| compound | symmetry | method | V/N [Å3/atom] | experimental value |
|---|---|---|---|---|
| Hf1 O6 Sr2 Ti1 | Amm2, orthorhombic | PBE | 13.4 | - |
| Ge1 Hf1 O4 | P-421m, tetragonal | r2SCAN | 10.9 | Ge1 Hf1 O4 (I41/a): volume 10.34 Å³/atom (diffraction) |